{"formula": "Ti2CGe MAX phase", "sg": "P63/mmc", "expt.": "a = 3.07, c = 12.93 Å (MAX phase)", "xc": "PBE", "unit cell dimension a [Å]": 3.089, "c lattice constant [Å]": 13.01}
{"formula": "K2Ga3", "sg": "No. 139", "case": "mercury on the gallium site (4-fold site), 8.33% Hg", "xc": "LDA", "unit cell dimension a [Å]": 6.003, "c lattice constant [Å]": 14.24, "average distance from the impurity site to the 4 nearest atoms [Å]": 2.825, "atomic volume change ΔΩ/Ω_0 [%]": 1.176}
{"formula": "TaW2Mo2N5", "sg": "P3m1", "case": "O substituting for N (next to 3 Mo and 3 W), 1 in 20", "xc": "PBE", "unit cell dimension a [Å]": 2.896, "c lattice constant [Å]": 14.47, "average distance from the impurity site to the 6 nearest atoms [Å]": 2.337, "atomic volume change ΔΩ/Ω_0 [%]": 0.930}
{"formula": "ZrTiN2", "sg": "No. 187", "case": "hafnium on the titanium site, 11.1% Hf", "xc": "PBEsol", "unit cell dimension a [Å]": 3.057, "c lattice constant [Å]": 5.276, "average distance from the impurity site to the 6 nearest atoms [Å]": 2.200, "atomic volume change ΔΩ/Ω_0 [%]": 1.185}
{"formula": "Ta2VN3", "sg": "No. 143", "case": "titanium on the tantalum site (site 2 of 4), 8.33% Ti", "xc": "PBE", "unit cell dimension a [Å]": 5.131, "c lattice constant [Å]": 5.697, "average distance from the impurity site to the 6 nearest atoms [Å]": 2.153, "atomic volume change ΔΩ/Ω_0 [%]": -0.667}
{"formula": "Na3SI", "sg": "No. 221", "xc": "PBE", "unit cell dimension a [Å]": 5.319, "mass per unit volume [g/cm3]": 2.515, "mean nearest-neighbor separation [Å]": 2.880, "mean nearest-neighbour (NN) distance of sodium for a coordination number of 2 [Å]": 2.660}
{"formula": "W2CoAl5", "sg": "No. 123", "case": "gallium on the aluminum site (next to 8 Al and 4 W), 1 in 20", "xc": "PBEsol", "unit cell dimension a [Å]": 3.734, "c lattice constant [Å]": 8.189, "average distance from the impurity site to the 12 nearest atoms [Å]": 2.778, "atomic volume change ΔΩ/Ω_0 [%]": 0.073}
{"formula": "zinc-blende indium arsenide", "case": "lead on the indium site, 1 in 16", "xc": "PBEsol", "unit cell dimension a [Å]": 6.120, "average distance from the impurity site to the 4 nearest atoms [Å]": 2.774, "atomic volume change ΔΩ/Ω_0 [%]": 1.409}
{"formula": "CdHgTe2", "sg": "No. 31", "xc": "PBEsol", "unit cell dimension a [Å]": 4.603, "unit-cell edge length b [Å]": 7.961, "c lattice constant [Å]": 7.556, "mass per unit volume [g/cm3]": 6.816, "mean nearest-neighbor separation [Å]": 2.819, "shortest interatomic distance [Å]": 2.817}
{"formula": "HfZr2N3", "sg": "I4/mmm", "case": "O substituting for N (next to 1 Hf and 5 Zr), 1 in 15", "xc": "r2SCAN", "unit cell dimension a [Å]": 3.226, "c lattice constant [Å]": 13.71, "average distance from the impurity site to the 6 nearest atoms [Å]": 2.342, "atomic volume change ΔΩ/Ω_0 [%]": 0.029}
{"formula": "HfZrO4", "sg": "Pban", "xc": "PBE", "unit cell dimension a [Å]": 5.108, "unit-cell edge length b [Å]": 5.261, "c lattice constant [Å]": 5.108, "mass per unit volume [g/cm3]": 8.074, "mean nearest-neighbor separation [Å]": 2.074}
{"formula": "PtSeTe", "sg": "No. 156", "case": "sulfur on the selenium site, 1 in 9", "xc": "PBE+D3(BJ)", "unit cell dimension a [Å]": 3.914, "c lattice constant [Å]": 4.885, "average distance from the impurity site to the 3 nearest atoms [Å]": 2.495, "atomic volume change ΔΩ/Ω_0 [%]": -0.739}
{"formula": "TiTa3Al2C2", "sg": "P3m1", "xc": "r2SCAN", "unit cell dimension a [Å]": 3.067, "c lattice constant [Å]": 13.91}
{"formula": "Ba3HfTi2O9", "sg": "Pmm2", "xc": "PBE", "unit cell dimension a [Å]": 4.094, "unit-cell edge length b [Å]": 12.16, "c lattice constant [Å]": 4.201}
{"formula": "BiTaS4", "sg": "No. 8", "xc": "r2SCAN+D3(BJ)", "unit cell dimension a [Å]": 12.31, "unit-cell edge length b [Å]": 3.515, "c lattice constant [Å]": 6.587}
{"formula": "tantalum pentoxide (Ta2O5)", "sg": "No. 59", "case": "nitrogen on the oxygen site (site 3 of 3), 10% N", "xc": "PBE", "unit cell dimension a [Å]": 3.862, "unit-cell edge length b [Å]": 13.28, "c lattice constant [Å]": 3.906, "average distance from the impurity site to the 2 nearest atoms [Å]": 1.949, "atomic volume change ΔΩ/Ω_0 [%]": 0.965}
{"formula": "fcc iridium", "sg": "No. 225", "case": "substitutional platinum impurity, 1 in 27", "xc": "PBEsol", "unit cell dimension a [Å]": 3.836, "average distance from the impurity site to the 12 nearest atoms [Å]": 2.733, "atomic volume change ΔΩ/Ω_0 [%]": 0.253}
{"formula": "Sn2S3Se", "sg": "No. 166", "xc": "PBEsol", "unit cell dimension a [Å]": 7.475, "c lattice constant [Å]": 17.85}
{"formula": "rock-salt YP", "sg": "Fm-3m", "case": "Ba substituting for Y, 1 in 16", "xc": "r2SCAN", "unit cell dimension a [Å]": 5.736, "average distance from the impurity site to the 6 nearest atoms [Å]": 3.006, "atomic volume change ΔΩ/Ω_0 [%]": 2.839}
{"formula": "Al2GaP2As", "sg": "No. 156", "xc": "PBE", "unit cell dimension a [Å]": 3.947, "c lattice constant [Å]": 9.668, "mass per unit volume [g/cm3]": 3.317, "mean nearest-neighbor separation [Å]": 2.401, "shortest interatomic distance [Å]": 2.388}
{"formula": "zinc-blende hafnium carbide", "sg": "No. 216", "case": "indium on the hafnium site, 1 in 16", "xc": "PBE", "unit cell dimension a [Å]": 5.046, "average distance from the impurity site to the 4 nearest atoms [Å]": 2.300, "atomic volume change ΔΩ/Ω_0 [%]": 0.344}
{"formula": "zinc-blende AlP", "sg": "F-43m", "case": "Se substituting for P, 1 in 16", "xc": "PBE", "unit cell dimension a [Å]": 5.513, "average distance from the impurity site to the 4 nearest atoms [Å]": 2.558, "atomic volume change ΔΩ/Ω_0 [%]": 0.389}
{"formula": "Sn3SSe5", "sg": "No. 157", "xc": "r2SCAN+D3(BJ)", "unit cell dimension a [Å]": 6.577, "c lattice constant [Å]": 6.189, "mass per unit volume [g/cm3]": 5.608, "mean nearest-neighbor separation [Å]": 2.655, "average interlayer distance d [Å]": 6.189}
{"formula": "LuNiBi", "sg": "I-4m2", "case": "Pb substituting for Bi, under -1% of biaxial strain in the (001) plane, 1 in 8", "xc": "PBEsol", "unit cell dimension a [Å]": 4.413, "c lattice constant [Å]": 6.360, "average distance from the impurity site to the 4 nearest atoms [Å]": 2.729, "atomic volume change ΔΩ/Ω_0 [%]": 0.204}
{"formula": "TiNbN2", "sg": "No. 141", "case": "tantalum on the niobium site, 25% Ta", "xc": "r2SCAN", "unit cell dimension a [Å]": 4.331, "c lattice constant [Å]": 8.666, "average distance from the impurity site to the 6 nearest atoms [Å]": 2.157, "atomic volume change ΔΩ/Ω_0 [%]": -0.009}
{"formula": "hafnium nitride (HfN)", "sg": "No. 216", "case": "oxygen on the nitrogen site, 1 in 16", "xc": "PBEsol", "unit cell dimension a [Å]": 4.861, "average distance from the impurity site to the 4 nearest atoms [Å]": 2.137, "atomic volume change ΔΩ/Ω_0 [%]": -0.027}
{"formula": "RuCuAl4", "sg": "No. 97", "case": "cadmium on the aluminum site, 25% Cd", "xc": "PBEsol", "remark": "doubtful: the cells may differ in a second way, such as a distortion that only some of them made, so their differences needn't come from the stated change", "unit cell dimension a [Å]": 6.168, "c lattice constant [Å]": 5.465, "average distance from the impurity site to the 15 nearest atoms [Å]": 3.244, "atomic volume change ΔΩ/Ω_0 [%]": 14.72}
{"formula": "ZnN2H4Se", "sg": "No. 4", "xc": "PBEsol", "unit cell dimension a [Å]": 3.872, "unit-cell edge length b [Å]": 6.386, "c lattice constant [Å]": 7.209}
{"formula": "Ga5P2As3", "sg": "No. 8", "case": "aluminum on the gallium site (site 1 of 5), 1 in 15", "xc": "PBEsol", "unit cell dimension a [Å]": 6.823, "unit-cell edge length b [Å]": 3.941, "c lattice constant [Å]": 16.23, "average distance from the impurity site to the 4 nearest atoms [Å]": 2.411, "atomic volume change ΔΩ/Ω_0 [%]": 0.118}
{"formula": "zinc gallium selenide (ZnGa2Se4)", "sg": "No. 82", "case": "under +3% of biaxial strain in the (001) plane", "expt.": "unstrained ZnGa2Se4 (defect chalcopyrite, I-4): a = 5.496, c = 10.99 Å (298 K, structure assignment uncertain)", "xc": "PBE", "unit cell dimension a [Å]": 5.799, "c lattice constant [Å]": 10.77}
{"formula": "A15 triniobium aluminide", "expt.": "a = 5.184 Å (Cr3Si type)", "xc": "r2SCAN", "unit cell dimension a [Å]": 5.179}
{"formula": "SrPtIn2", "sg": "No. 63", "expt.": "a = 4.475, b = 10.91, c = 7.876 Å (powder, X-ray diffraction, on the paper's own axes)", "xc": "PBEsol", "unit cell dimension a [Å]": 4.476, "unit-cell edge length b [Å]": 10.86, "c lattice constant [Å]": 7.852, "mass per unit volume [g/cm3]": 8.914, "mean nearest-neighbor separation [Å]": 2.847, "shortest interatomic distance [Å]": 2.774}